Calculated properties

Experimentally, unstrained La2Zn17 (R-3m) has a volume of 16.89 Å³/atom (diffraction).
Task: estimate the PET-OMat-S (machine-learned potential) result for La2Zn17 (R-3m, no. 166) (uniaxial strain ∥ [1-100]: +0.75%).
Answer: V/N 17.0 Å³/atom

Q: What does SevenNet-0 (machine-learned potential) give for Mn6RuPdN2 (P4/mmm, no. 123) (+1.5% isotropic strain within the (001) plane)?
A: The V/N is 11.6 Å³/atom.

Task: estimate the GGA-PBE result for Cr3GaP (Pm-3m, no. 221) (remark: doubtful).
Answer: V/N 16.5 Å³/atom

In the lab, unstrained CaAgAs (P-62m) shows a volume of 21.32 Å³/atom (diffraction).
Q: What does PET-MAD-S 1.6 (machine-learned potential) give for CaAgAs (P-62m, no. 189) (-1.6% isotropic strain within the (0001) plane)?
A: The V/N is 20.9 Å³/atom.

Experiment gives Mg2Pb (Fm-3m) at ambient pressure a volume of 26.62 Å³/atom (diffraction).
Q: What does r²SCAN+SOC give for antifluorite Mg2Pb (at p = 3 GPa)?
A: The V/N is 24.8 Å³/atom.

Task: estimate the r²SCAN result for TaRuS4 (P21/c, no. 14).
Answer: V/N 16.9 Å³/atom

Measurements on unstrained SiC (24-layer polytype, R3m) find a volume of 10.37 Å³/atom (diffraction).
Task: estimate the EDIP (force field) result for 4H-SiC (-1% isotropic strain within the (11-20) plane).
Answer: V/N 10.2 Å³/atom

Task: estimate the GGA-PBE result for ZrSi2O6 (C222).
Answer: V/N 17.5 Å³/atom

Task: estimate the r²SCAN result for Sr2N (R-3m, no. 166) (uniaxial strain ∥ [0001]: -0.5%).
Answer: V/N 29.8 Å³/atom

In experiments on SrS (Fm-3m), the volume is 27.26 Å³/atom (diffraction).
Task: estimate the SevenNet-l3i5+D3(BJ) (machine-learned potential) result for rocksalt SrS.
Answer: V/N 26.9 Å³/atom

Task: estimate the GGA-PBE result for Rb2FBr (P4/mbm, no. 127) (uniaxial strain ∥ [100]: -0.5%).
Answer: V/N 32.2 Å³/atom

Q: What does PET-MAD-S 1.6 (machine-learned potential) give for Pb5CdTe6 (C2/m, no. 12) (uniaxial strain ∥ [010]: +4.5%)?
A: The V/N is 34.4 Å³/atom.

Task: estimate the GGA-PBEsol result for GaAl2F9 (P4/mmm, no. 123) (uniaxial strain ∥ [110]: -1%).
Answer: V/N 12.6 Å³/atom

Q: What does r²SCAN give for SrMg3 (P63/mmc) (+2.25% biaxial strain in the (0001) plane)?
A: The V/N is 31.1 Å³/atom.

Task: estimate the PET-MAD-S 1.6 (machine-learned potential) result for CGeSi4 (P3m1, no. 156).
Answer: V/N 17.1 Å³/atom

As measured, CaTiO3 (Pnma) has a volume of 11.17 Å³/atom (298 K, diffraction).
Task: estimate the DFT-LDA result for cubic perovskite CaTiO3.
Answer: V/N 11.1 Å³/atom

Task: estimate the EAM (force field) result for NiAl3 (I4/mmm, no. 139).
Answer: V/N 15.4 Å³/atom

Task: estimate the DFT-LDA result for Al2SeS (P-6m2).
Answer: V/N 22.7 Å³/atom

Task: estimate the r²SCAN result for NbZr2O6 (P-3m1).
Answer: V/N 10.7 Å³/atom

Task: estimate the r²SCAN result for Al2B3N3P2 (Cm, no. 8).
Answer: V/N 10.1 Å³/atom

Task: estimate the EAM (force field) result for TiMg (P-6m2).
Answer: V/N 19.5 Å³/atom

Task: estimate the GGA-PBEsol result for La2NiZnAs4 (P-4m2, no. 115) (at p = 4 GPa).
Answer: V/N 19.4 Å³/atom

Q: What does r²SCAN+D3(BJ) give for BAlAsSb (R3m, no. 160)?
A: The V/N is 20.4 Å³/atom.

Task: estimate the BLYP result for LiMgP (P4/nmm, no. 129).
Answer: V/N 19.8 Å³/atom

Q: What does GGA-PBEsol give for Lu2Sc2Si3 (P-6m2) (at 6 GPa)?
A: The V/N is 22.7 Å³/atom.

Task: estimate the PET-OMat-S+D3(BJ) (machine-learned potential) result for Sc2InAlN4 (P4/mmm, no. 123).
Answer: V/N 11.0 Å³/atom

Q: What does r²SCAN give for Y3BiO4Se2 (Amm2, no. 38) (+0.5% isotropic strain within the (010) plane)?
A: The V/N is 18.0 Å³/atom.

Experimentally, unstrained AlN (P63mc) has a volume of 10.43 Å³/atom (diffraction).
Task: estimate the PET-MAD-S 1.6 (machine-learned potential) result for wurtzite AlN (P63mc) (+1% uniaxial strain along [11-20]).
Answer: V/N 10.5 Å³/atom

Task: estimate the GGA-PBE result for In3AlP2N2 (Ima2, no. 46).
Answer: V/N 19.4 Å³/atom

Experiment gives In (I4/mmm) a volume of 25.49 Å³/atom (diffraction).
Q: What does GGA-PBE give for In (Pm-3m, no. 221) (remark: doubtful)?
A: The V/N is 28.9 Å³/atom.

Task: estimate the DFT-LDA result for HfZrTa2Si4 (Pm).
Answer: V/N 15.6 Å³/atom

Q: What does GGA-PBEsol give for RuNi3Cu2Al4 (P3m1, no. 156)?
A: The V/N is 13.4 Å³/atom.